Computed values

formula; space group; system; functional; remark; result; experiment
MoAlB MAB phase(001) surface; -; 4.6 Å thick film; WC; -; calculated band-gap energy 0.00 eV; bulk MoAlB (Cmcm): band gap = 0 eV (a metal, no gap)
rock-salt SrO(001) surface; -; 10.4 Å thick film; rigid-ion Morse (force field); -; E_surf 0.59 J/m2; -
sodium tin nitride (NaSnN); P63mc; -; HSE06+D3(BJ); -; "calculated largest energy gap near the Fermi level 1.903 eV; calculated occupied-unoccupied gap 1.903 eV"; -
TaAsP; C2/m; -; r²SCAN; -; "lattice parameter a 9.162 angstrom; b 3.378 angstrom; cell length c 7.617 angstrom; mass density 9.384 g/cm3; average nearest-neighbor distance 2.494 angstrom; conventional unit-cell parameter β 120.5 °"; -
In2AlGaP2As2; Fmm2; -; optB88-vdW; -; enthalpy of mixing ΔH_mix from the Pmm2 end members InGaPAs and InAlPAs 1.187 meV/atom; -
Mo2S2SeTe; Cm; sheet, 1 layer; DFT-LDA; doubtful: it includes the strain energy of another functional's geometry; heat of formation -0.73 eV/atom; -
iridium oxide (IrO2); P42/mnm; fluorine incorporated on the oxygen sublattice, 1 in every 16 substituted; GGA-PBE; -; ΔE_sub 0.35 eV; -
tungstenite (WS2); P63/mmc; neutral vacancy on the tungsten sublattice, 24 atoms per supercell; DFT-LDA; -; calculated occupied-unoccupied gap 0.000 eV; -
Ba2CuO2Br; R-3m; neutral vacancy on the oxygen sublattice, 24 atoms per supercell; GGA-PBEsol; -; "average displacement of first-nearest-neighbor atoms away from the defect site -0.176 angstrom; maximum change in position of a host atom 0.176 angstrom"; -
KNa2SbS4; I-42m; -; AM05; -; reciprocal of the direction-averaged inverse hole effective mass 1.133 m0; -
intermetallic TaTiAl8(110) surface; P2/m; 5.1 Å thick film; r²SCAN; -; workfunction 4.36 eV; -
RuCoAl2; P21; (001) surface, 4.7 Å film; DFT-LDA; -; E_surf 2.21 J/m2; -
B35 FeGe(10-10) surface; -; 14.3 Å thick film; GGA-PBE; -; "average nearest-neighbor distance 2.450 angstrom; film thickness measured between the outermost atomic centers 13.00 angstrom; min. internuclear distance 2.381 angstrom"; -
hafnium molybdenum oxide (HfMoO5); Pmn21; (100) face, 9.6 Å thick film; GGA-PBEsol; -; E_surf 0.31 J/m2; -
sodium lithium niobium oxide (NaLiNb2O6); C2/c; -; GGA-PBEsol; -; heat of formation -2.56 eV/atom; -
SiAl2; P-3m1; neutral vacancy on the silicon sublattice, 27 atoms per supercell; GGA-PBE; -; "average displacement of first-nearest-neighbor atoms away from the defect site -0.126 angstrom; maximum change in position of a host atom 0.307 angstrom"; -
Sb4SSe3Te2; Cm; two-dimensional structure, 2-layer; SevenNet-0+D3(BJ) (machine-learned potential); -; cleaving energy 0.41 J/m2; -
BiSb3Se2Te4; Cm; -; PBEsol+D3; -; calculated occupied-unoccupied gap 0.099 eV; -
Ba4Ti2PtO10; Cmce; K substituting for Ba (9-fold site), 1 in 8; GGA-PBEsol; doubtful; "net spin magnetisation per cell 0.317 μ_B; largest atomic spin magnetic moment 0.178 μ_B"; -
intermetallic ThPd(001) surface; Pnma; 5.8 Å thick film; r²SCAN; -; workfunction 2.92 eV; -
C54 TiSi2(010) surface; -; 10.2 Å thick film; PET-OMAD-S (machine-learned potential); -; E_surf 2.21 J/m2; -
tungsten zirconium silicide (WZrSi2); Pmc21; (010) face, 15.0 Å thick film; GGA-PBE; -; "average nearest-neighbor distance 2.531 angstrom; film thickness measured between the outermost atomic centers 13.91 angstrom; min. internuclear distance 2.402 angstrom"; -
SnSb2Te4; R-3m; sheet, 2 layers; HSE; -; VBM depth below vacuum 4.83 eV; -
Hf4S7O; P1; -; GGA-PBE; -; "calculated largest energy gap near the Fermi level 1.048 eV; calculated occupied-unoccupied gap 1.048 eV"; -